Computed values

1. C18H4Cl4As4S4 (P-1), at 0.5 GPa: r²SCAN+D3(BJ) lattice parameter a 7.017 angstrom, lattice constant b 8.421 angstrom, unit-cell parameter c 9.871 angstrom, crystal density 2.519 g/cm^3, nearest-neighbor distance averaged over all atoms 1.454 angstrom, shortest center-to-vertex distance in the H coordination polyhedron 1.081 angstrom
2. orthorhombic Sc$_{2}$Ni$_{2}$Zn (Immm), -0.75% biaxial strain parallel to (010): r²SCAN lattice parameter a 4.048 angstrom, lattice constant b 5.184 angstrom, unit-cell parameter c 7.417 angstrom, crystal density 5.819 g/cm^3, nearest-neighbor distance averaged over all atoms 2.479 angstrom, shortest center-to-vertex distance in the Zn coordination polyhedron 2.470 angstrom
3. tetragonal Bi$_{4}$Ge$_{3}$O$_{12}$ (I4/mmm), +1.5% [110] uniaxial strain: r²SCAN+D3(BJ) lattice parameter a 3.730 angstrom, unit-cell parameter c 32.47 angstrom, crystal density 9.159 g/cm^3, nearest-neighbor distance averaged over all atoms 2.000 angstrom, shortest center-to-vertex distance in the O coordination polyhedron 1.743 angstrom, distance from oxygen to the furthest atom in its first coordination sphere 2.274 angstrom [measured: unstrained Bi4Ge3O12 (cubic, I-43d): density = 7.13 g/cm³]
4. Zr3Ru3Ge2Si (P-62m): r²SCAN lattice parameter a 6.770 angstrom, unit-cell parameter c 3.684 angstrom, crystal density 8.520 g/cm^3, nearest-neighbor distance averaged over all atoms 2.594 angstrom
5. tetragonal RhAu$_{3}$Cu$_{4}$ (I4/mmm): GGA-PBEsol (remark: doubtful) lattice parameter a 3.999 angstrom
6. orthorhombic Nb$_{4}$Mo$_{3}$Ru (Pmmm), -1% biaxial strain parallel to (001): r²SCAN lattice parameter a 3.166 angstrom, lattice constant b 4.489 angstrom, unit-cell parameter c 9.170 angstrom, crystal density 9.691 g/cm^3, nearest-neighbor distance averaged over all atoms 2.747 angstrom, shortest center-to-vertex distance in the Nb coordination polyhedron 2.747 angstrom
7. CoPtCu5 (R3m), -2.4% biaxial strain in the (0001) plane: r²SCAN lattice parameter a 2.529 angstrom, unit-cell parameter c 44.71 angstrom, crystal density 11.50 g/cm^3, nearest-neighbor distance averaged over all atoms 2.524 angstrom, shortest center-to-vertex distance in the Co coordination polyhedron 2.529 angstrom, distance from cobalt to the furthest atom in its first coordination sphere 2.546 angstrom
8. MnIr3O8 (R-3m): rev-vdW-DF2 lattice parameter a 6.169 angstrom, unit-cell parameter c 12.80 angstrom, crystal density 8.970 g/cm^3, nearest-neighbor distance averaged over all atoms 1.978 angstrom, shortest center-to-vertex distance in the Ir coordination polyhedron 2.006 angstrom, distance from iridium to the furthest atom in its first coordination sphere 2.026 angstrom
9. CdSnP$_{2}$ chalcopyrite, +3% biaxial strain parallel to (001): HSE lattice parameter a 6.110 angstrom, unit-cell parameter c 11.18 angstrom, crystal density 4.663 g/cm^3, nearest-neighbor distance averaged over all atoms 2.552 angstrom, shortest center-to-vertex distance in the Cd coordination polyhedron 2.617 angstrom, distance from cadmium to the furthest atom in its first coordination sphere 2.617 angstrom [measured: unstrained CdSnP2 (I-42d): a = 5.9, c = 11.52 Å; unstrained CdSnP2 (chalcopyrite, I-42d): density = 4.86 g/cm³ (from lattice constants)]
10. trigonal GaAs$_{5}$Se$_{6}$Te$_{3}$ (P3m1), -1.5% biaxial strain parallel to (0001): r²SCAN+D3(BJ) lattice parameter a 3.800 angstrom, unit-cell parameter c 28.70 angstrom, crystal density 6.019 g/cm^3, nearest-neighbor distance averaged over all atoms 2.668 angstrom, shortest center-to-vertex distance in the Te coordination polyhedron 2.918 angstrom, distance from tellurium to the furthest atom in its first coordination sphere 2.933 angstrom
11. brownmillerite Sr$_{2}$In$_{2}$O$_{5}$, -0.5% [010] uniaxial strain: HSE lattice parameter a 15.89 angstrom, lattice constant b 6.042 angstrom, unit-cell parameter c 5.852 angstrom, crystal density 5.733 g/cm^3, nearest-neighbor distance averaged over all atoms 2.161 angstrom, shortest center-to-vertex distance in the In coordination polyhedron 2.023 angstrom [measured: Sr2In2O5 (Ima2): a = 15.84, b = 6.049, c = 5.81 Å (diffraction, on the paper's own axes)]
12. monoclinic SnGe$_{3}$Se$_{3}$Te (Pm): r²SCAN+rVV10 lattice parameter a 4.726 angstrom, lattice constant b 3.949 angstrom, unit-cell parameter c 11.12 angstrom, crystal density 5.611 g/cm^3, nearest-neighbor distance averaged over all atoms 2.620 angstrom, β (conventional cell) 90.53 °
13. cubic VPt$_{7}$ (Fm$\bar{3}$m), under 8 GPa pressure: r²SCAN lattice parameter a 7.782 angstrom, crystal density 19.96 g/cm^3, nearest-neighbor distance averaged over all atoms 2.752 angstrom, shortest center-to-vertex distance in the V coordination polyhedron 2.752 angstrom, distance from vanadium to the furthest atom in its first coordination sphere 2.752 angstrom, volumetric change -2.846 %
14. tetragonal BaMn$_{2}$PSb (I4mm), ferromagnetic order: GGA-PBEsol lattice parameter a 3.861 angstrom, unit-cell parameter c 13.72 angstrom, crystal density 6.493 g/cm^3, nearest-neighbor distance averaged over all atoms 2.519 angstrom
15. monoclinic Co$_{3}$Pt$_{2}$Cu (C2/m): r²SCAN lattice parameter a 8.460 angstrom, lattice constant b 2.671 angstrom, unit-cell parameter c 7.325 angstrom, crystal density 13.76 g/cm^3, nearest-neighbor distance averaged over all atoms 2.505 angstrom, β (conventional cell) 113.1 °
16. orthorhombic B$_{5}$Al$_{3}$PSb$_{7}$ (Pmm2), -0.8% [100] uniaxial strain: r²SCAN lattice parameter a 3.840 angstrom, lattice constant b 7.820 angstrom, unit-cell parameter c 11.23 angstrom, crystal density 5.012 g/cm^3, nearest-neighbor distance averaged over all atoms 2.306 angstrom, shortest center-to-vertex distance in the P coordination polyhedron 2.031 angstrom
17. trigonal YScAu$_{2}$Ge$_{2}$ (P3m1): r²SCAN lattice parameter a 4.374 angstrom, unit-cell parameter c 7.158 angstrom, crystal density 9.426 g/cm^3, nearest-neighbor distance averaged over all atoms 2.704 angstrom
18. cubic Mg$_{4}$Rh$_{8}$Al$_{3}$Si (Pm$\bar{3}$m): r²SCAN lattice parameter a 6.015 angstrom, crystal density 7.854 g/cm^3, nearest-neighbor distance averaged over all atoms 2.586 angstrom
19. tetragonal In$_{7}$P$_{5}$As$_{2}$ (I$\bar{4}$m2): r²SCAN lattice parameter a 4.218 angstrom, unit-cell parameter c 41.69 angstrom, crystal density 4.962 g/cm^3, nearest-neighbor distance averaged over all atoms 2.574 angstrom
20. monoclinic C$_{28}$H$_{20}$N$_{2}$O$_{2}$S$_{2}$ (P2$_{1}$/c), under 1.5 GPa pressure: r²SCAN+D3(BJ) lattice parameter a 5.366 angstrom, lattice constant b 11.08 angstrom, unit-cell parameter c 16.64 angstrom, crystal density 1.645 g/cm^3, nearest-neighbor distance averaged over all atoms 1.172 angstrom, shortest center-to-vertex distance in the C coordination polyhedron 1.077 angstrom [measured: C28H20N2O2S2 (P21/c): a = 5.572 Å (single crystal, 123 K, single-crystal X-ray diffraction, on the paper's own axes)]
21. tetragonal Fe$_{4}$Ni$_{3}$ (I4/mmm), -1.2% [001] uniaxial strain: r²SCAN lattice parameter a 2.502 angstrom, unit-cell parameter c 25.17 angstrom, crystal density 8.420 g/cm^3, nearest-neighbor distance averaged over all atoms 2.484 angstrom, shortest center-to-vertex distance in the Ni coordination polyhedron 2.458 angstrom, distance from nickel to the furthest atom in its first coordination sphere 2.502 angstrom
22. orthorhombic MoCr$_{5}$ (Cmmm): r²SCAN lattice parameter a 4.095 angstrom, lattice constant b 12.21 angstrom, unit-cell parameter c 2.891 angstrom, crystal density 8.178 g/cm^3, nearest-neighbor distance averaged over all atoms 2.442 angstrom
23. rhombohedral SnGeO$_{3}$ (R$\bar{3}$), -1% [11$\bar{2}$0] uniaxial strain: r²SCAN+rVV10 lattice parameter a 4.932 angstrom, unit-cell parameter c 20.79 angstrom, crystal density 5.481 g/cm^3, nearest-neighbor distance averaged over all atoms 1.932 angstrom, shortest center-to-vertex distance in the O coordination polyhedron 1.879 angstrom, distance from oxygen to the furthest atom in its first coordination sphere 1.891 angstrom
24. tetragonal Mo$_{2}$B, +1% [001] uniaxial strain: r²SCAN lattice parameter a 5.527 angstrom, unit-cell parameter c 4.805 angstrom, crystal density 9.172 g/cm^3, nearest-neighbor distance averaged over all atoms 2.378 angstrom, shortest center-to-vertex distance in the B coordination polyhedron 2.378 angstrom, distance from boron to the furthest atom in its first coordination sphere 2.402 angstrom [measured: unstrained Mo2B (tetragonal, I4/mcm): a = 5.543 Å, density = 9.26 g/cm³]
25. tetragonal Li$_{2}$CdSiTe$_{4}$ (I$\bar{4}$2m): HSE lattice parameter a 6.213 angstrom, unit-cell parameter c 12.63 angstrom, crystal density 4.531 g/cm^3, nearest-neighbor distance averaged over all atoms 2.614 angstrom, shortest center-to-vertex distance in the Li coordination polyhedron 2.726 angstrom, distance from lithium to the furthest atom in its first coordination sphere 2.726 angstrom
26. tetragonal Ni$_{3}$Ga (I4/mmm), +0.75% [110] uniaxial strain: r²SCAN lattice parameter a 3.659 angstrom, unit-cell parameter c 6.619 angstrom, crystal density 9.214 g/cm^3, nearest-neighbor distance averaged over all atoms 2.467 angstrom, shortest center-to-vertex distance in the Ga coordination polyhedron 2.467 angstrom, distance from gallium to the furthest atom in its first coordination sphere 2.594 angstrom
27. rhombohedral NaBrF$_{2}$ (R$\bar{3}$m), under 15 GPa pressure: HSE lattice parameter a 3.340 angstrom, unit-cell parameter c 17.41 angstrom, crystal density 4.174 g/cm^3, nearest-neighbor distance averaged over all atoms 1.986 angstrom, shortest center-to-vertex distance in the F coordination polyhedron 1.929 angstrom, distance from fluorine to the furthest atom in its first coordination sphere 1.929 angstrom
28. monoclinic CdAsP (C2), under 1 GPa pressure: r²SCAN lattice parameter a 7.379 angstrom, lattice constant b 5.649 angstrom, unit-cell parameter c 6.351 angstrom, crystal density 5.737 g/cm^3, nearest-neighbor distance averaged over all atoms 2.490 angstrom, shortest center-to-vertex distance in the Cd coordination polyhedron 2.838 angstrom
29. C4H12I4N2 (P-1): HSE lattice parameter a 6.507 angstrom, lattice constant b 7.690 angstrom, unit-cell parameter c 8.554 angstrom, crystal density 2.783 g/cm^3, nearest-neighbor distance averaged over all atoms 1.362 angstrom, shortest center-to-vertex distance in the C coordination polyhedron 1.089 angstrom [measured: a = 6.515, b = 7.495, c = 8.13 Å (single crystal, 295 K, single-crystal X-ray diffraction, on the paper's own axes)]
30. cyclododecasulfur (S), -1.5% biaxial strain parallel to (001): r²SCAN+D3(BJ) lattice parameter a 4.558 angstrom, lattice constant b 8.973 angstrom, unit-cell parameter c 14.66 angstrom, crystal density 2.130 g/cm^3, nearest-neighbor distance averaged over all atoms 2.048 angstrom, shortest center-to-vertex distance in the S coordination polyhedron 2.047 angstrom [measured: S (Pnnm): a = 4.725, b = 9.104, c = 14.532 Å (diffraction, on the paper's own axes); unstrained S (cyclododecasulfur (S12), orthorhombic, Pnnm): density = 2.04 g/cm³ (single crystal)]
31. WNi4Al3 (I4/mmm), -2% uniaxial strain along [001]: r²SCAN lattice parameter a 4.216 angstrom, unit-cell parameter c 11.04 angstrom, crystal density 8.458 g/cm^3, nearest-neighbor distance averaged over all atoms 2.507 angstrom, shortest center-to-vertex distance in the Al coordination polyhedron 2.495 angstrom, distance from aluminum to the furthest atom in its first coordination sphere 2.981 angstrom
32. monoclinic HfTaTeSSe$_{2}$ (C2/m), +1.6% biaxial strain parallel to (010): r²SCAN+D3(BJ) lattice parameter a 12.77 angstrom, lattice constant b 7.192 angstrom, unit-cell parameter c 9.052 angstrom, crystal density 7.424 g/cm^3, nearest-neighbor distance averaged over all atoms 2.603 angstrom, shortest center-to-vertex distance in the Te coordination polyhedron 2.804 angstrom